{"formula": "LiCdCl3", "sg": "Pnma, no. 62", "xc": "DFT-HSE06", "computed bandgap [eV]": 4.62}
{"formula": "Ca2SnGeN4", "sg": "I-42m", "xc": "DFT-HSE06", "computed bandgap [eV]": 1.69}
{"formula": "defect chalcopyrite zinc thiogallate", "xc": "r2SCAN+rVV10", "computed bandgap [eV]": 2.95}
{"formula": "AgIn5Te8", "sg": "P-42m", "xc": "DD-RSH-CAM with spin-orbit coupling", "computed bandgap [eV]": 1.09, "experiment": "band gap = 1.11 eV (optical)"}
{"formula": "CuNbO3", "sg": "C2/m, no. 12", "xc": "DD-r2SCANH with spin-orbit coupling", "computed bandgap [eV]": 2.48, "experiment": "band gap = 2.0 eV (approximate value)"}
{"formula": "ZnAlON", "sg": "Pmc21", "xc": "DD-RSH-CAM with spin-orbit coupling", "computed bandgap [eV]": 4.46}
{"formula": "InSiSe3", "sg": "R-3, no. 148", "xc": "DFT-HSE06", "computed bandgap [eV]": 1.62}
{"formula": "Cu5SnO4(BO3)2", "sg": "P21/c", "xc": "r2SCAN+U", "computed bandgap [eV]": 1.77}
{"formula": "Dy2Hg3", "sg": "P21/m", "xc": "DFT-r2SCAN", "remark": "4f levels left out", "computed bandgap [eV]": 0.00}
{"formula": "Sr3GeO", "sg": "Pnma", "xc": "HSEsol", "computed bandgap [eV]": 0.62}
{"formula": "BaSbF5", "sg": "Pbcm, no. 57", "xc": "an optimally tuned hybrid with spin-orbit coupling", "computed bandgap [eV]": 8.34}
{"formula": "Ca3Al3N5", "sg": "P-1, no. 2", "xc": "DD-RSH-CAM", "computed bandgap [eV]": 4.37}
{"formula": "Pa2Pd2Sn", "sg": "Cmmm, no. 65", "xc": "DFT-r2SCAN", "computed bandgap [eV]": 0.00}
{"formula": "Mg2HgTe3", "sg": "Cc, no. 9", "xc": "DD-r2SCANH with spin-orbit coupling", "computed bandgap [eV]": 2.21}
{"formula": "CdSnF6", "sg": "R-3, no. 148", "xc": "DFT-HSE06", "computed bandgap [eV]": 6.25}
{"formula": "Sr4Pt3Ag", "sg": "Pmm2, no. 25", "xc": "DFT-r2SCAN", "computed bandgap [eV]": 0.00}
{"formula": "CuGa3As2Se2", "sg": "P-4m2, no. 115", "xc": "DFT-HSE06", "computed bandgap [eV]": 0.94}
{"formula": "Mg8V5O16", "sg": "C2/m", "xc": "r2SCAN+U", "computed bandgap [eV]": 0.82}
{"formula": "ErZrMn4Si4", "sg": "P4/mmm, no. 123", "xc": "DFT-r2SCAN", "remark": "4f levels left out", "computed bandgap [eV]": 0.00}
{"formula": "Zn3SeS2", "sg": "Cc, no. 9", "xc": "DFT-HSE06", "computed bandgap [eV]": 2.99}
{"formula": "LiBeP", "sg": "P4/nmm, no. 129", "xc": "DFT-HSE06", "computed bandgap [eV]": 1.76}
{"formula": "ZnGeAsP", "sg": "I212121, no. 24", "xc": "HSEsol", "computed bandgap [eV]": 1.64}
{"formula": "SrMnS2", "sg": "Pnma, no. 62", "xc": "DFT-HSE06", "computed bandgap [eV]": 3.26}
{"formula": "K2PdS2", "sg": "Immm", "xc": "DD-r2SCANH with spin-orbit coupling", "computed bandgap [eV]": 2.72}